First-principles data

We ran r²SCAN on Li2RaGeSe4 [I-42m] (-2.4% uniaxial strain along [100]) and found that its volume is 26.7 Å³/atom.

When triclinic Li4H16PN3C4O12 [P1] is calculated with r2SCAN+D3(BJ), the volume is 8.9 Å³/atom.

When rhombohedral TiInF6 [R-3m] is calculated with r²SCAN, the volume is 12.3 Å³/atom.

Measurements on Co2B (I4/mcm) find a volume of 8.85 Å³/atom (diffraction). When tetragonal dicobalt boride [I4/mcm] is calculated with PET-OMat-S (machine-learned potential), the volume is 8.7 Å³/atom.